First-principles data

formula & space group & experimental value & functional & theoretical energy band gap [eV] \\
\hline
CdNaRbO$_{2}$ & I-4m2 & - & HSE06 & 2.33 \\
GaAl2Sb3 & Cc & - & HSE06 & 1.55 \\
orthorhombic ZnGeN$_{2}$ & Pna2$_{1}$ & band gap 3.3 eV (approximate value) & DD-RSH-CAM with spin-orbit coupling & 3.81 \\
OsBi$_{24}$Te$_{23}$Se$_{24}$ & Cm & - & r²SCAN+rVV10 & 0.00 \\
Fe$_{2}$Sr$_{2}$O$_{5}$ & Fmmm & Fe2Sr2O5 (Ima2): band gap 2.0 eV (film, optical transmission edge) & HSE06 & 3.18 \\
Ta$_{2}$Zn$_{3}$O$_{8}$ & C2/c & band gap 4.5 eV (powder, UV-Vis diffuse reflectance) & DD-r²SCANH with spin-orbit coupling & 6.51 \\
CaCrO$_{4}$·H$_{2}$O & Pbca & - & HSE06 & 4.34 \\
CuMg2AlSe4 & I-4 & - & HSE06 & 2.68 \\
CdMgTeSe & R3m & - & HSE06 & 1.83 \\
BiMgO3 & R3 & - & HSE06 & 1.98 \\
ZnKP & P6$_{3}$/mmc & - & DD-r²SCANH with spin-orbit coupling & 2.01 \\
In$_{2}$PbS$_{4}$ & Pnma & - & G0W0 with spin-orbit coupling & 2.17 \\